Ga2Al3N5 (space group Imm2), at 15 GPa; HSE06; theoretical band gap 4.5 eV; vs measured: Al0.6Ga0.4N (alloy, wurtzite, P63mc): band gap 4.72 eV (film, 295 K, optical transmission)
monoclinic GaAlB2Sb4 (space group Cm); TPSSh; theoretical band gap 0.6 eV
monoclinic Cu2GaBTe2Se2 (space group C2); HSE06; theoretical band gap 1.7 eV
zinc-blende BP; Hartree-Fock; theoretical band gap 8.0 eV; vs measured: band gap 2.2 eV (powder, optical spectroscopy)
YLuAl2O6 (space group R-3), on the lattice of YScAl2O6; PBEsol; theoretical band gap 4.6 eV
cubic PtAg3 (space group Pm-3m), biaxial ε_∥ = +1%, (111) plane; HSE06; theoretical band gap 0.0 eV
Pd5Ag3 (space group Cmmm); HISS; theoretical band gap 0.0 eV
tetragonal Mo2CuRh (space group I4/mmm), constrained to the Mo2IrRh lattice; HSE06; theoretical band gap 0.0 eV
orthorhombic Ti3Ir2PdGaAl2 (space group Amm2); HSE06; theoretical band gap 0.0 eV
hexagonal CuCN (space group P6mm), constrained to the AuCN lattice; GW (G0W0 from r2SCAN); theoretical band gap 2.3 eV
Ag2CuSiTe4 (space group I-42m), +3% uniaxial strain along [001]; HSE06; theoretical band gap 0.0 eV
triclinic Ca2Si3GeO10 (space group P-1); HSE06; theoretical band gap 6.3 eV
RbKAu2SeS (space group Amm2), -1% biaxial strain in the (001) plane; HSE06; theoretical band gap 2.8 eV
tetragonal HfSi3C4 (space group P-4m2), constrained to the TiSi3C4 lattice; HSE06; theoretical band gap 1.3 eV
tetragonal CdZn4S4Se (space group I-4m2); HSE06; theoretical band gap 2.7 eV
cubic Ti3Ir (space group Fm-3m); HSE06; theoretical band gap 0.0 eV; vs measured: Ti3Ir (Pm-3n): band gap 0 eV (a metal, no gap)